formula, symmetry, system, measured, theory, remark, result
AuCrO2(11-20), R-3m, t_film = 9.1 Å, -, PBE, -, surface energy per unit area 1.16 J/m2
aluminum arsenide, -, "thin (110)-oriented layer, ~14 Å thick, outermost As replaced by Sb", -, r2SCAN, -, conduction band minimum below the vacuum level 4.42 eV
LaZn3Pt2, P6/mmm, -, -, PBEsol, -, ΔEf -0.70 eV per atom
In4Al3GaP6As2, Pm, -, -, GFN1-xTB (tight binding), -, maximum phonon frequency at Γ (simulation cell) 385.9 cm^-1; mixing energy relative to In2Ga2P3As and In2Al2P3As in the R3m structure -15.25 meV per atom
Hf3CN2, C2/m, "Cl-for-C substitution, substituted fraction x = 1/5", -, r2SCAN, -, DOS within ~0.4 eV of EF 0.274 states/eV per atom
BIBO (BiBO), -, "neutral O vacancy (site 3 of 3), 30 atoms per supercell", undoped BiB3O6 (C2): band gap 4.55 eV (single crystal), HSE06@PBE, -, calculated largest eigenvalue gap in the neighborhood of the Fermi level 4.019 eV; calculated E_gap (HOMO-LUMO) 4.019 eV
cubic antiperovskite Na3OCl, -, "P-for-O substitution, dopant: P, 25%", -, PBEsol0, -, calculated largest eigenvalue gap in the neighborhood of the Fermi level 1.671 eV; calculated E_gap (HOMO-LUMO) 0.000 eV; total spin magnetic moment of the cell 1 Bohr magnetons; maximum site-projected spin moment 0.390 Bohr magnetons
TiPtSi2(100), Pmn21, t_film = 4.0 Å, -, PET-OMAD-S (machine-learned potential), -, surface energy per unit area 1.37 J/m2
Ba2SrHfTi2O9, Cmmm, -, -, PBE, -, volume 13.5 Å3/atom
ZrTiN, Cmmm, "(100) surface, 6.9 Å film", -, PET-MAD-S 1.6 (machine-learned potential), -, surface energy per unit area 2.17 J/m2
manganese disulfide, Pa-3, -, -, MACE-MPA-0 (machine-learned potential), -, volume 13.7 Å3/atom
Si, Pm-3m, -, Si (Fd-3m): volume 20.02 Å³/atom (diffraction), PET-OMat-S (machine-learned potential), -, volume 16.1 Å3/atom
TiSi, Cmmm, "(100) surface, 9.0 Å film", -, PBEsol, -, DOS within ~0.2 eV of EF 0.778 states/eV per atom
GeBiSb3Se7, P3m1, "Sn-for-Sb substitution (site 2 of 3), substituted fraction x = 1/12", -, rVV10, -, substitutional energy -0.12 eV
CdF2, -, "(111) film, about 10 Å thick, with Br for the outermost F", -, PBE, -, mean distance to the closest neighbouring atom 2.457 Å; distance between the outermost atomic planes 9.631 Å; dNN between a substituted site and the rest of the film 2.763 Å
3R-niobium diselenide, -, "isolated sheet, 1 ML", -, MS2, -, DOS within ~0.2 eV of EF 0.865 states/eV per atom
Mo2Co2Ni(110), I4/mmm, t_film = 7.4 Å, -, r2SCAN, doubtful, WF 4.27 eV
MnFeCo, I4mm, -, -, PBEsol, -, a 2.781 Å; c-axis length 8.466 Å; density ρ 8.607 g/cm^3; mean distance to the closest neighbouring atom 2.414 Å; minimum nearest-neighbour distance 2.409 Å
C16 Al2Cu(100), -, t_film = 11.9 Å, -, LDA, -, DOS within ~0.2 eV of EF 0.405 states/eV per atom
Cs2AgInBrCl5, I4mm, -, -, PBEsol, -, density ρ 4.312 g/cm^3; mean distance to the closest neighbouring atom 2.788 Å; a 7.360 Å; c-axis length 10.60 Å; avg. distance from Br to its 2 NNs 2.715 Å; avg. distance from Cl to its 2 NNs 2.600 Å
MgCd4SSe4, Imm2, -, -, PBE+D3, -, hole conductivity effective mass (directional harmonic mean) 0.285 m_e
HfTaNbC3, P3m1, -, -, PBEsol, -, a 3.181 Å; c-axis length 7.778 Å; density ρ 11.90 g/cm^3; mean distance to the closest neighbouring atom 2.235 Å; minimum nearest-neighbour distance 2.214 Å
alpha-PtO2, P-3m1, "sheet, 3 layers", -, LDA, -, conduction band minimum below the vacuum level 5.84 eV
PdNiSi2(100), P21, t_film = 13.5 Å, -, MACE-MPA-0 (machine-learned potential), -, surface energy per unit area 1.06 J/m2
Hf2TiC3, P2/m, "V substituting for Ti, 1 in 4", -, PW91, doubtful: it includes the strain energy of another functional's geometry, substitutional energy 1.25 eV
GaInSb2, P3m1, "(11-20) surface, 9.1 Å film", -, LAK, -, IP 4.91 eV
LaY2AlO6, R3, "N-for-O substitution (next to 1 Al, 1 La and 2 Y), dopant: N, 8.33%", -, r2SCAN, -, a 5.619 Å; c-axis length 14.85 Å; mean dopant–neighbour distance over the 4 closest atoms 2.260 Å; ΔV/V (per-atom volumes) 0.835 %
Na3YIn2S6, C2/m, -, -, PBE0@PBE, -, calculated VBM–CBM gap 3.83 eV
Rb2CdICl3, Immm, -, -, PBEsol, -, avg. NN distance (I) 2.874 Å
ordered MoSe0.25Te1.75, P3m1, "neutral Mo antisite on the Te site (site 5 of 7), 36-atom supercell, referenced to the pure elements", -, SevenNet-0 (machine-learned potential), doubtful: it includes the strain energy of another functional's geometry, defect formation energy 2.43 eV
LaMnSi(100), P4/nmm, t_film = 10.0 Å, -, AM05, -, DOS within ~0.2 eV of EF 0.814 states/eV per atom; degree of spin polarisation around EF -18.32 %; maximum site-projected spin moment 2.001 Bohr magnetons
ordered Mg0.5Cd0.5F2, Cmmm, "neutral F vacancy (4-fold site), +1.5% biaxial strain in the (010) plane ({110} in the parent tetragonal cell), 24-atom supercell, referenced to the pure elements", -, PBEsol, -, defect formation energy 5.20 eV